DFT results

| formula | space group | case | functional | remark | result | lab value |
|---|---|---|---|---|---|---|
| Ca2CoPO6 | Fm-3m | - | DFT-r2SCAN | doubtful: the run may have ended in a false, metastable or unconverged electronic or spin state | lowest optical phonon at the zone centre (negative if imaginary) -786.1 cm⁻¹ | - |
| NbZn2Tl | #123 | - | DFT-r2SCAN | - | density of states within about 0.2 eV of the Fermi level 0.224 states/eV per atom; mean Fermi velocity 7.153 10⁵ m/s; shear modulus (Hill average) 66.29 GPa; Young's modulus (Hill average) 168.3 GPa; elastic constant C11 207.2 GPa; elastic constant C12 97.09 GPa | - |
| ScInTe2 | #164 | - | DFT (LDA) | - | density of states within about 0.2 eV of the Fermi level 0.183 states/eV per atom; mean Fermi velocity 5.832 10⁵ m/s | - |
| AgGaSO | P1 | P1 order with 55% unlike pairs | DFT-PBEsol | doubtful: a label or description may not fit the structure that was computed | formation energy -0.85 eV/atom | - |
| CuS2C2O6F6 | #2 | under uniaxial strain of -1.5% in the [010] direction | PBEsol+DMFT | - | calculated band gap 5.11 eV | - |
| Nb2MoReSe8 | #156 | -3% isotropic strain within the (0001) plane | rVV10 | - | calculated band gap 0.00 eV | - |
| LiAlSe2 | I-42d | -1.6% uniaxial strain along [100] | DFT-HSE06 | - | calculated band gap 4.02 eV | unstrained LiAlSe2 (Pna21): band gap 3.6 eV (powder, optical band gap) |
| LiCuBi2Se4 | #10 | - | evGW@r2SCAN | - | calculated smallest direct gap 1.017 eV | - |
| CaZrN2 | #166 | - | RPA@r2SCAN | - | formation energy -1.65 eV/atom | - |
| LiAgIn2Sn2Se8 | #44 | - | DFT-HSE06 | - | formation energy -0.59 eV/atom | - |
| cubic perovskite SrVO3 | - | - | rSCAN | - | calculated band gap 0.00 eV | - |
| Co4Al3Si | #123 | - | DFT (LDA) | - | volume 10.7 Å³/atom | - |
| Al6N2P3As | #156 | - | DFT-r2SCAN | - | formation energy -0.70 eV/atom | - |
| Zr3Pd4Sb2As2 | #121 | - | DFT-r2SCAN | - | volume 21.6 Å³/atom | - |
| Mn2Fe2PtNi3 | #12 | - | DFT-r2SCAN | - | volume 12.4 Å³/atom | - |
| Sc2TiCu | P4/mmm | -1.5% uniaxial strain along [001], other dimensions held | LDA (VWN) | - | density of states within about 0.2 eV of the Fermi level 1.165 states/eV per atom; mean Fermi velocity 2.415 10⁵ m/s | - |
| 6R-tantalum diselenide | - | under uniaxial strain of +1% in the [11-20] direction | HSE06+D3(BJ) | - | volume 20.3 Å³/atom | unstrained TaSe2 (P63/mmc): volume 21.58 Å³/atom (diffraction) |
| BaFeSO6 | P312 | - | M08-SO | - | magnetic moment 0.22 μB/atom | - |
| CrMoPAs3 | Cm | on the lattice of WMoPAs3 | DFT-r2SCAN | - | density of states within about 0.2 eV of the Fermi level 0.349 states/eV per atom | - |
| Li5NBr2 | Immm | +3% biaxial strain in the (001) plane, other dimensions held | DFT-HSE06 | - | calculated smallest direct gap 3.313 eV; energy relative to the unstrained cell 6.675 meV/atom; mean in-plane stress, positive in tension 2.055 GPa | - |
| Sn3CGe2 | #115 | under uniaxial strain of -0.75% in the [001] direction | DFT-PBEsol | - | density of states within about 0.4 eV of the Fermi level 0.166 states/eV per atom; energy relative to the unstrained cell 0.318 meV/atom; uniaxial stress, positive in tension -0.501 GPa | - |
| L12 Cu3Ag | - | - | EAM (force field) | - | bulk modulus 107 GPa | - |
| Sc6CrIr5 | #71 | under 3 GPa pressure | DFT-r2SCAN | - | magnetic moment 0.27 μB/atom | - |
| Hf2Mn | I4/mmm | on the lattice of Ta2Mn | DFT-r2SCAN | - | bulk modulus 205 GPa | - |